- Ta2Si [I4/mcm, no. 140], under biaxial strain of -3% in the (001) plane: PET-OMAD-S (machine-learned potential) energy relative to the unstrained structure 28.27 meV per atom, average in-plane normal stress (+ tensile, − compressive) -10.38 GPa
- CaMgS2 [P4/mmm]: RPA@r2SCAN (remark: doubtful: it includes the strain energy of another functional's geometry) total-energy difference E − E_R-3m 55.58 meV per atom
- Ba2Cu2CoO2S2 [I4/mmm, no. 139]: EV93 magnetic moment per atom 0.24 Bohr magnetons per atom
- Sc3GaO [P63/mmc, no. 194]: LDA atomic volume 15.6 A^3/atom
- AuBO2 [Cc, no. 9], keeping the AgBO2 lattice: HSE06 calculated direct band gap 1.815 eV
- IrAl3 [Cmcm]: r2SCAN+SOC average DOS within approximately ±0.2 eV of the Fermi level 0.206 states/eV per atom
- L21 HfAu2In: vdW-DF2 atomic volume 21.5 A^3/atom [measured: volume = 17.28 Å³/atom (diffraction)]
- LuVN2 [P63/mmc, no. 194]: PBEsol atomic volume 10.3 A^3/atom
- cubic perovskite BaZrO3: SG4 lowest optical phonon frequency at Γ (imaginary shown as negative) 89.02 cm^-1, relative permittivity εr (electronic contribution, averaged over directions) 4.938, direction-averaged n(0) 2.222, signed birefringence (nε − nω) 0.000 [measured: electronic permittivity = 4]
- MgCd3S4 [C2/m, no. 12]: r2SCAN mass density 5.168 g/cm³, avg. NN distance rNN 2.671 Å, unit-cell edge length a 12.66 Å, lattice constant b 3.815 Å, c 6.616 Å, lattice angle β of the conventional cell 100.0 °
- Ta3Mn [Cmmm, no. 65]: HSE06 calculated energy gap 0.00 eV
- MgCdSi2P4 [I-4, no. 82], under biaxial strain of -2.4% in the (001) plane: PBEsol atomic volume 20.4 A^3/atom
- NaScSeTe [I212121, no. 24]: PBEsol mass density 3.729 g/cm³, avg. NN distance rNN 2.689 Å, unit-cell edge length a 7.186 Å, lattice constant b 7.319 Å, c 9.297 Å, average distance from the Sc site to its 4 nearest neighbors 2.662 Å
- MnCoRuSn [Pmmm]: OFR2 ΔEf -0.03 eV/atom
- Sr2Pd [I4/mmm, no. 139]: MACE-MPA-0 (machine-learned potential) lowest optical phonon frequency at Γ (imaginary shown as negative) 48.20 cm^-1
- RhSn2 [I4/mcm, no. 140]: r2SCAN out-of-plane (c-axis) ρλ product 19.49 10⁻¹⁶ Ω m²
- RbNaIn2Si2 [P4mm]: HSEsol atomic volume 27.6 A^3/atom
- ScCuOS [P4/nmm, no. 129]: r2SCAN harmonic average of the effective mass of holes over crystal directions 0.851 m0
- Cu2ZnBr4 [P-42m, no. 111]: HISS (remark: without LO-TO splitting) ω_max(Γ) 209 cm^-1
- Ta2Mn [I4/mmm]: HSE06 (remark: without LO-TO splitting) ω_max(Γ) 281 cm^-1
- ZnIn2GeO6 [P-3m1, no. 164]: rVV10 ΔEf -1.35 eV/atom
- Ta4NiIr7 [C2/m, no. 12], +2% biaxial strain parallel to (001), zero out-of-plane strain: PET-OMat-S (machine-learned potential) (remark: without LO-TO splitting) ω_max(Γ) 179 cm^-1
- K2HSBr [P21/m, no. 11]: r2SCAN atomic volume 28.4 A^3/atom
- CuBrCl [P21/m, no. 11], keeping the AgBrCl lattice: LDA (remark: doubtful: it relaxed to a cell whose proportions differ from the given one's by over 8%) magnetic moment per atom 0.00 Bohr magnetons per atom